Computed values

rhombohedral In2Zn3Te2 (space group No. 166) / DFT (r2SCAN) / formation enthalpy 0.05 eV per atom
orthorhombic TiHf3C2N2 (space group No. 25) / r2SCAN+rVV10 (remark: doubtful: it includes the strain energy of another functional's geometry) / formation enthalpy -1.66 eV per atom
trigonal SnAl2Ni3 (space group No. 164) / DFT (r2SCAN) / formation enthalpy -0.41 eV per atom
rhombohedral Sn3Ga3Sr2BaH3 (space group No. 146) / DFT (PBEsol) / formation enthalpy -0.53 eV per atom
Mo3C2 (space group R-3c) / BLYP / formation enthalpy -0.12 eV per atom; vs expt.: Mo3C2 (phase not stated): formation enthalpy = -64 kJ/mol, or -0.133 eV/atom
LaBr3 (space group Cmcm) / r2SCAN+D3(BJ) / formation enthalpy -2.51 eV per atom; vs expt.: LaBr3 (P63/m): formation enthalpy = -907.3 kJ/mol (powder, 298.15 K, solution calorimetry in HCl)
cubic PdCu4La (space group No. 216) / PET-MAD-S 1.6 (machine-learned potential) / formation enthalpy -0.28 eV per atom
rhombohedral Ag3K3P2 (space group No. 166) / DFT (PBEsol) / formation enthalpy -0.32 eV per atom